Computed values

## Li<sub>2</sub>BiNbO<sub>6</sub> in #146
GGA-PBEsol results
lattice parameter a: 5.221 Å
c-axis length: 14.01 Å
ρ<sub>calc</sub>: 6.202 g/cm3
mean nearest-neighbour (NN) spacing: 1.970 Å

## orthorhombic barium indate, -2% strain applied along the [100] axis
GGA-PBEsol results
lattice parameter a: 16.20 Å
length of lattice vector b: 6.198 Å
c-axis length: 5.997 Å
ρ<sub>calc</sub>: 6.446 g/cm3
mean nearest-neighbour (NN) spacing: 2.209 Å
minimum first-shell distance around In: 2.034 Å
experiment: Ba2In2O5 (Ima2): a = 16.754, b = 6.105, c = 5.973 Å (diffraction, on the paper's own axes)

## Ti<sub>3</sub>VO<sub>6</sub> in #146
GGA-PBEsol results
lattice parameter a: 5.000 Å
c-axis length: 13.96 Å
ρ<sub>calc</sub>: 4.788 g/cm3
mean nearest-neighbour (NN) spacing: 1.976 Å
minimum first-shell distance around V: 2.020 Å
distance from V to its farthest first-shell neighbor: 2.037 Å

## VTiSiN in R3m, at 1.5 GPa
GGA-PBEsol results
lattice parameter a: 2.916 Å
c-axis length: 18.94 Å
ρ<sub>calc</sub>: 5.035 g/cm3
mean nearest-neighbour (NN) spacing: 2.155 Å
Ti-site bond length averaged over the 3 nearest neighbours: 2.033 Å

## GeBi<sub>4</sub>Te<sub>7</sub> in #164, -0.5% strain applied along the [0001] axis
rev-vdW-DF2 results
lattice parameter a: 4.391 Å
c-axis length: 23.93 Å
ρ<sub>calc</sub>: 7.487 g/cm3
mean nearest-neighbour (NN) spacing: 3.076 Å
minimum first-shell distance around Ge: 3.019 Å
distance from Ge to its farthest first-shell neighbor: 3.019 Å
experiment: unstrained GeBi4Te7 (hexagonal, P-3m1): a = 4.352, c = 23.925 Å; unstrained GeBi4Te7 (trigonal, P-3m1): density = 7.638 g/cm³ (calculated from X-ray cell)

## Ba<sub>2</sub>TiTaO<sub>6</sub> in #123
GGA-PBEsol results
lattice parameter a: 5.713 Å
c-axis length: 4.043 Å
ρ<sub>calc</sub>: 7.542 g/cm3
mean nearest-neighbour (NN) spacing: 2.182 Å
minimum first-shell distance around O: 2.009 Å
distance from O to its farthest first-shell neighbor: 2.031 Å

## TaNbO<sub>5</sub> in #6
LDA results
lattice parameter a: 3.817 Å
c-axis length: 6.745 Å
ρ<sub>calc</sub>: 6.200 g/cm3
lattice angle β of the conventional cell: 106.3 °

## Y2InGaO6 in P-6m2, at 16 GPa
GGA-PBEsol results
lattice parameter a: 3.495 Å
c-axis length: 11.44 Å
ρ<sub>calc</sub>: 6.288 g/cm3
mean nearest-neighbour (NN) spacing: 2.004 Å

## Pt<sub>3</sub>Cd<sub>3</sub>In<sub>2</sub> in #25
GGA-PBE results
lattice parameter a: 4.840 Å
length of lattice vector b: 6.136 Å
c-axis length: 5.104 Å
ρ<sub>calc</sub>: 12.62 g/cm3
mean nearest-neighbour (NN) spacing: 2.855 Å
minimum first-shell distance around Cd: 2.876 Å

## Y<sub>3</sub>Si<sub>6</sub>N<sub>11</sub> in #100
GGA-PBEsol results
lattice parameter a: 9.889 Å
c-axis length: 4.847 Å
ρ<sub>calc</sub>: 4.129 g/cm3
mean nearest-neighbour (NN) spacing: 1.812 Å
minimum first-shell distance around Si: 1.678 Å
distance from Si to its farthest first-shell neighbor: 1.753 Å

## SnMoSeTe3 in P3m1
rev-vdW-DF2 results
lattice parameter a: 3.609 Å
c-axis length: 14.45 Å
ρ<sub>calc</sub>: 6.895 g/cm3
mean nearest-neighbour (NN) spacing: 2.820 Å

## Pt2Al3 in P-3m1
GGA-PBE results
lattice parameter a: 4.241 Å
c-axis length: 5.228 Å
ρ<sub>calc</sub>: 9.604 g/cm3
mean nearest-neighbour (NN) spacing: 2.528 Å
experiment: a = 4.207, c = 5.173 Å (Ni2Al3 type, powder XRD with LaB6 standard); Pt2Al3 (phase not stated): density = 9.862 g/cm³ (phase stable below 1794 K, X-ray)